r2SCAN run on Fr₂Ag₄Cu₂TeS₃ (Cm, monoclinic) finished: heat of formation = -0.5 eV/atom
PBEsol run on SrZn₂P₂ (P3̄m1, trigonal) finished: calculated minimum direct band gap = 0.899 eV; vs measured: smallest direct gap = 1.89 eV (powder, diffuse reflectance)
HSEsol run on cobaltite (cobalt arsenic sulfide), (010) facet, 11.0 Å thick film finished: electron affinity (EA) = 4.6 eV
r2SCAN run on (100)-oriented ZrTi₂In₅ surface (I4/mmm, tetragonal), 10.6 Å thick film finished: surface energy γ = 1.3 J/m^2
PBEsol run on Ti3Ta2NbRu6 (P4mm) finished: density of states N(E) averaged over approximately E_F ± 0.4 eV = 0.940 states/eV per atom
LDA run on Zr₂RhAu₆ (C2/m, monoclinic) finished: density of states N(E) averaged over approximately E_F ± 0.2 eV = 0.414 states/eV per atom
r2SCAN run on MgHgCd6S4Se4 (Pm) finished: conduction-band effective mass = 0.12 m_e
PBEsol run on Y5Si3 (Fmmm), Ge substituting for Si (10-fold site), 1 in 12 finished: density of states N(E) averaged over approximately E_F ± 0.4 eV = 1.092 states/eV per atom
r2SCAN run on IrGe₄ (P3₁21, trigonal), Sc-on-Ir substitution, x_Sc = 11.1% finished: density of states N(E) averaged over approximately E_F ± 0.4 eV = 0.259 states/eV per atom
MACE-MPA-0 (machine-learned potential) run on Sc2HfB6 (P6/mmm) finished: heat of formation = -0.9 eV/atom
r²SCAN+rVV10 run on Ca₂TiPt₃Si₄ (C222, orthorhombic), Co-on-Pt substitution (4-fold site), 1 out of 9 finished: density of states N(E) averaged over approximately E_F ± 0.4 eV = 0.503 states/eV per atom
HSE06 run on (100)-oriented Co₂PdSi₂ surface (P4/mbm, tetragonal), 6.6 Å thick film (remark: doubtful) finished: work function Φ = 4.8 eV
rVV10 run on InSiTe₃ (P3̄1m, trigonal) finished: lattice parameter a = 7.221 angstrom, unit-cell parameter c = 7.158 angstrom
r2SCAN run on SrPd₂AsP₃ (Imm2, orthorhombic) finished: heat of formation = -0.6 eV/atom
HSEsol run on SrNi2ZnF8 (Cmmm), (010) surface, 10.5 Å film finished: magnetic moment per atom = 0.3 μB/atom
HISS+SOC run on Ti2Ge, (10-10) film, about 12 Å thick, with W for the outermost Ti (remark: doubtful: this k-mesh is coarse for a metal) finished: work function Φ = 4.5 eV
HSE06 run on Ga₅AlN₃Sb₃ (Cm, monoclinic) finished: calculated minimum direct band gap = 0.779 eV
PET-MAD-S 1.6 (machine-learned potential) run on Mg6BiSbN (F-43m) finished: atomic volume = 20 Å^3/atom
HSE06 run on (110)-oriented MgPdAu₆ surface (Fmmm, orthorhombic), 11.7 Å thick film (remark: doubtful: it includes the strain energy of another functional's geometry) finished: surface energy γ = 0.9 J/m^2
r2SCAN run on In₆AsSb₅ (P4mm, tetragonal), Cd-on-In substitution (next to 2 In and 8 Sb), 1 out of 12 finished: ΔE_sub = 0.1 eV
LDA run on Ti₃Sn, (110) thin film, t ≈ 10 Å, outermost Sn atoms replaced with In (remark: doubtful) finished: work function Φ = 4.5 eV
PBEsol run on KH2N (P21212), (100) surface, 9.2 Å film finished: separation of the film's two opposite outermost atomic planes = 9.336 angstrom, closest atom–atom distance = 1.034 angstrom
r2SCAN run on lutetia (Lu₂O₃) (R3̄c, rhombohedral), (0001) facet, 4.9 Å thick film finished: electron affinity (EA) = 1.2 eV; vs measured: Lu2O3 (Ia-3): electron affinity = 2 eV
PBEsol run on (110)-oriented Co₄NiAl₅ surface (P4/mmm, tetragonal), 8.0 Å thick film finished: density of states N(E) averaged over approximately E_F ± 0.2 eV = 0.659 states/eV per atom